Formula; Symmetry; Case; Method; Remark; Result; experimental value
Eu-Fe-Co compound EuFe₁₂Co; Fm-3c; -; PBE+U; -; highest spin moment of any atom 6.740 μB; -
Y₂Re₂AlSb (yttrium rhenium aluminum antimonide); Amm2; -; SevenNet-l3i5 (machine-learned potential); without LO-TO splitting; highest-frequency Γ mode without LO–TO splitting 364 cm-1; -
Au-Ga compound AuGa; P3m1; -; DFT-LDA; doubtful: it includes the strain energy of another functional's geometry; heat of formation -0.1 eV atom⁻¹; -
InAlSn₄O₂ (indium aluminum tin oxide); P-6m2; -; DFT (PBEsol); -; V/N 21 A^3/atom; -
CaSrTi₂O₆ (calcium strontium titanium oxide); P4mm; -1.5% biaxial strain parallel to (001); DFT (PBE); doubtful; hole effective mass (harmonic mean over directions) 1.520 m0; -
Li₈HfO₆ (lithium hafnium oxide); R-3; +3% biaxial strain parallel to (0001); DFT-LDA; -; calculated energy gap 5.2 eV; -
Cu₂PbZrS₄ (copper lead zirconium sulfide); Pm; -; PET-OMat-S (machine-learned potential); -; "Hill shear modulus 30.34 GPa; isotropic Young's modulus in the Voigt–Reuss–Hill (VRH) scheme 77.87 GPa; Hill-averaged Poisson ratio 0.283; vL (polycrystal) 4.213 km s⁻¹; shear sound speed (polycrystalline) 2.317 km s⁻¹; ΘD (elastic) 281.7 K"; -
Ba₂PbHfO₆ (barium lead hafnium oxide); P4/mmm; -; MACE-MPA-0 (machine-learned potential); -; "C44 66.84 GPa; Hill-averaged Poisson ratio 0.266; vL (polycrystal) 5.335 km s⁻¹; shear sound speed (polycrystalline) 3.012 km s⁻¹; ΘD (elastic) 399.3 K"; -
rubidium hexafluoroarsenate(V) (RbAsF₆); R-3; -; DFT (PBEsol); -; me* 0.88 m0; -
Ga₅AlN₆ (gallium aluminum nitride); P3m1; -1.5% biaxial strain parallel to (0001); DFT (PBEsol); -; me* 0.20 m0; -
Sr₄Ti₃O₁₀ (strontium titanium oxide); I4/mmm; -1.6% uniaxial deformation along [100]; DFT (PBEsol); -; "unit-cell parameter c 28.15 Å; ρ_calc 5.157 g/cm³; avg. NN distance rNN 2.092 Å; distance from oxygen to the closest atom in its first coordination shell 1.915 Å; longest O bond length in the first coordination shell 1.990 Å; average transverse strain 0.380 %"; unstrained Sr4Ti3O10 (Ruddlesden-Popper, I4/mmm): a = 3.9, c = 28.1 Å
CsCl-type RhIn; Pm-3m; -; DFT (PBEsol); -; calculated energy gap 0.0 eV; -
GeSi2O6; C2; -2.4% biaxial strain in the (001) plane; HSE06 hybrid DFT; -; calculated energy gap 6.8 eV; -
magnesium chromite (MgCr₂O₄); I4₁/amd; +1% biaxial strain parallel to (001); PET-OMat-S (machine-learned potential); -; V/N 11 A^3/atom; unstrained MgCr2O4 (I41/amd): volume = 10.31 Å³/atom (diffraction)
SnC₂O₆; C222; -; RPBE; -; lowest Γ-point phonon frequency excluding acoustic modes (imaginary reported as negative) -255.8 cm-1; -
cubic perovskite barium metatitanate; -; -; rigid-ion Morse (force field); -; "Hill shear modulus 87.76 GPa; isotropic Young's modulus in the Voigt–Reuss–Hill (VRH) scheme 223.2 GPa; C11 227.5 GPa; C12 130.5 GPa; C44 130.5 GPa"; "Young's modulus = 120 GPa (cubic, ceramic, above Tc), C11 = 214 GPa (cubic), C12 = 140 GPa (cubic), C44 = 108 GPa (cubic, single crystal, paraelectric phase); BaTiO3 (tetragonal, P4mm): shear modulus = 67 GPa (polycrystal, 293 K)"
AlB5N6; Amm2; at 1.5 GPa; PBE+D3(BJ); -; "longest N bond length in the first coordination shell 1.536 Å; volume change -4.173 %"; -
Sn2ScTaO6; Fm-3m; at 10 GPa; DFT (PBEsol); -; me* 0.23 m0; -
YScSi₂O₇; C2; +1% biaxial strain parallel to (010); DFT (PBEsol); -; calculated lowest direct band-gap energy E_dir 4.965 eV; -
rock-salt CsCl; Fm-3m; -2% uniaxial strain along [110]; GW (G0W0 from PBE); -; calculated energy gap 7.6 eV; unstrained CsCl (Pm-3m): band gap = 8.1 eV
La-Mn-Pd compound LaMnPd; Imma; at the lattice parameters of LaMnCo; DFT (PBE); -; "N(E) within ~0.2 eV of EF 0.920 states/eV per atom; spin polarization near EF -43.48 %; highest spin moment of any atom 2.856 μB"; -
L11 PtCu; -; +2% uniaxial deformation along [0001]; DFT (PBE); -; V/N 14 A^3/atom; -
Th₂BiO₂I; P4mm; -; DFT (PBEsol); -; "N(E) within ~0.2 eV of EF 0.085 states/eV per atom; Hill shear modulus 48.43 GPa; isotropic Young's modulus in the Voigt–Reuss–Hill (VRH) scheme 117.8 GPa; C11 146.0 GPa; C12 58.35 GPa; C13 49.14 GPa"; -
SnGe; P2/c; -; DFT (PBEsol); -; V/N 24 A^3/atom; -
SrSbP; P4/nmm; +0.8% biaxial strain in the (001) plane; PBE+D3; -; "strain energy per atom 1.407 meV per atom; mean in-plane stress σ∥ (positive = tensile) 0.914 GPa"; -
La2PbHfO6; R-3; at 4 GPa; DFT (PBE); -; me* 1.65 m0; -
Li₄SnSiAs₄; Amm2; -; DFT (PBE); -; V/N 21 A^3/atom; -
ReW₂O₉ (rhenium tungsten oxide); P-3m1; -2% uniaxial deformation along [11-20]; DFT-LDA; -; "cell parameter a 5.335 Å; unit-cell parameter c 6.601 Å; ρ_calc 7.213 g/cm³; avg. NN distance rNN 1.874 Å; distance from rhenium to the closest atom in its first coordination shell 1.866 Å; longest Re bond length in the first coordination shell 1.872 Å"; -
Rb2CaZnF6; P4/mmm; -; PET-MAD-S 1.6+D3(BJ) (machine-learned potential); -; B0 65 GPa; -
Rb₂Ca₂Cl₅Br; Cmmm; at the lattice parameters of Cs₂Ca₂Cl₅Br; RPBE; doubtful; hole effective mass (harmonic mean over directions) 1.724 m0; -
orthorhombic SiSe2; Ibam; +0.75% biaxial strain in the (001) plane; r²SCAN+D3(BJ); -; me* 0.71 m0; -
hafnium(III) chloride (HfCl₃); P6₃/mcm; -; PET-OMAD-S (machine-learned potential); doubtful: it includes the strain energy of another functional's geometry; heat of formation -1.7 eV atom⁻¹; HfCl3 (phase not stated): formation enthalpy = -778 kJ/mol